SCAN+rVV10 predicts that Cl4GaHg (No. 2) (uniaxially strained by +2.4% along [100]) has a computed E_g of 3.16 eV.
DFT (LDA) predicts that Br2GeI (No. 12) (1 GPa) has a directional harmonic mean hole mass ⟨1/m_h*⟩⁻¹ of 2.052 mₑ.
MACE-MPA-0 (machine-learned potential) predicts that TiIn2AlO6 (R3) (-2% biaxial strain in the (0001) plane) has an atomic volume of 11.0 Å³ per atom.
hybrid DFT (HSE06) predicts that Cl4OTe (No. 87) (at the lattice parameters of WOCl4) has a computed E_g of 2.06 eV.
PET-OMat-S (machine-learned potential) gives CaCu2GeSe4 (No. 121) a Voigt–Reuss–Hill shear modulus of 13.99 GPa, an E_VRH of 38.21 GPa, a c11 of 76.60 GPa, a c12 of 50.10 GPa, a c13 of 43.58 GPa and a c33 of 42.38 GPa.
GW (G0W0 from r2SCAN) gives W3MoO12 (I4mm) (+2% biaxial strain in the (110) plane) a computed minimum direct energy gap of 1.105 eV.
In experiments on C6H3I3 (P212121) at ambient pressure, the volume is 18.62 Å³/atom (161 K, diffraction). rev-vdW-DF2 gives C6H3I3 (No. 19) (1.5 GPa) an atomic volume of 16.8 Å³ per atom.
DFT (r2SCAN) predicts that TaNbAl6 (Cmmm) has an atomic volume of 15.7 Å³ per atom.
DFT (LDA) predicts that Y3Ni2Ag3 (P-62m) (+1% biaxial strain in the (0001) plane) (remark: doubtful: the average over energy may be far from the value at the Fermi level itself, and can even change the other way) has a DOS within ~0.2 eV of E_F of 0.730 states/eV per atom.
DFT (PBEsol) gives AsCs2Mg4Rb2Sb3 (No. 107) an average electron effective mass of 0.30 mₑ.
DFT (r2SCAN) predicts that Al3Cu2Pd (No. 123) (-0.8% (001) biaxial strain) has a strain perpendicular to the (001) plane of 1.430 %.
Experiment gives unstrained CuF4Na2 (P21/c) a volume of 12.26 Å³/atom (diffraction). DFT (r2SCAN) gives CuF4Na2 (No. 14) (-1.2% (010) biaxial strain) an atomic volume of 11.8 Å³ per atom.
hybrid DFT (HSE06) gives Ba4Ca2SnGeTe8 (C2/m) (+3% shear strain between [001] and [010]) a computed minimum direct energy gap of 2.145 eV.
hybrid DFT (HSE06) gives AlAs2Ga3P2 (No. 42) (+1% (100) biaxial strain) an atomic volume of 21.9 Å³ per atom.
DFT (r2SCAN) gives C15H10Te2 (No. 2) (remark: doubtful: it includes the strain energy of another functional's geometry) a formation enthalpy of 0.08 eV atom⁻¹.
B1WC gives C14H16Cl2N2O6 (No. 2) (2 GPa) a computed E_g of 2.50 eV.